Compound  Symmetry  Case  Method  Remark  Result  observed
Hf2MoCo6Al3  P4/mmm  +3.6% biaxial strain in the (001) plane  DFT-PBEsol  -  D(E) averaged from about 0.4 eV below to about 0.4 eV above EF 0.742 states/eV per atom; spin polarization ratio near the Fermi energy 1.41 %; largest on-site spin moment 1.089 Bohr magnetons; average of the two in-plane principal stresses (tension taken as positive) 8.606 GPa  -
Cu5Sn  C2/m  -  DFT-r2SCAN  -  atomic volume 13 Å³ per atom  -
NbVNi8  Pmmm  -  DFT-PBEsol  -  heat of formation -0.1 eV/atom  -
Al2Ge3  Fmmm  -  DFT-HSE06  -  D(E) averaged from about 0.2 eV below to about 0.2 eV above EF 0.368 states/eV per atom  -
molybdenum(IV) selenide (MoSe2)  P-6m2  -  DD-RSH-CAM  -  calculated VBM–CBM gap 1.9 eV  MoSe2 (P-6m2): optical gap = 1.64 eV (film, 1 layer, 12 K, micro-photoluminescence)
Ag3AsSe4  P-43m  -  DFT-HSE06  -  calculated VBM–CBM gap 0.0 eV  -
C6Cl8O4  P-1  at 3 GPa  r2SCAN+D3(BJ)  doubtful  effective mass of electrons 5.29 m₀  -
Ge2N2O  Cmc2_1  -  MACE-MPA-0+D3(BJ) (machine-learned potential)  -  atomic volume 14 Å³ per atom  volume = 13.68 Å³/atom (diffraction)
BeHg3S2Se2  R3m  -  PET-MAD-S 1.6+D3(BJ) (machine-learned potential)  -  atomic volume 24 Å³ per atom  -
Pd7Cd  Fm-3m  -  PET-MAD-S 1.6 (machine-learned potential)  -  isotropic aggregate VP 4.334 km/s; polycrystalline transverse sound velocity 1.953 km/s; Debye temperature from elastic constants 263.9 K  -
Ta6FeP2  P-62m  +3.38% shear strain between [1-100] and [11-20]  vdW-DF-cx  -  D(E) averaged from about 0.2 eV below to about 0.2 eV above EF 0.685 states/eV per atom  -
KGdTe2  R-3m  +1.5% uniaxial strain along [1-100]  DFT-PBEsol  -  largest on-site spin moment 6.953 Bohr magnetons; energy difference ΔE with respect to the unstrained lattice 1.008 meV atom⁻¹; stress along the uniaxial loading direction (positive for tension) 0.621 GPa  -
URhGa5  P4/mmm  +2.4% uniaxial strain along [100], other dimensions held  DFT-HSE06  -  D(E) averaged from about 0.2 eV below to about 0.2 eV above EF 0.416 states/eV per atom; energy difference ΔE with respect to the unstrained lattice 5.168 meV atom⁻¹; stress along the uniaxial loading direction (positive for tension) 4.471 GPa  -
CdZnS2  P-4m2  +0.8% biaxial strain in the (110) plane  PET-OMat-S (machine-learned potential)  -  energy difference ΔE with respect to the unstrained lattice 0.586 meV atom⁻¹; average of the two in-plane principal stresses (tension taken as positive) 0.522 GPa  -
ordered Ti0.25Zr0.75SSe  P3m1  -  DFT (LDA)  doubtful: it includes the strain energy of another functional's geometry  heat of formation -1.3 eV/atom  -
wurtzite aluminium nitride  P6_3mc  +4.5% shear strain between [1-100] and [11-20]  PET-OMAD-S (machine-learned potential)  -  energy difference ΔE with respect to the unstrained lattice 7.845 meV atom⁻¹; shear stress τ 5.274 GPa  -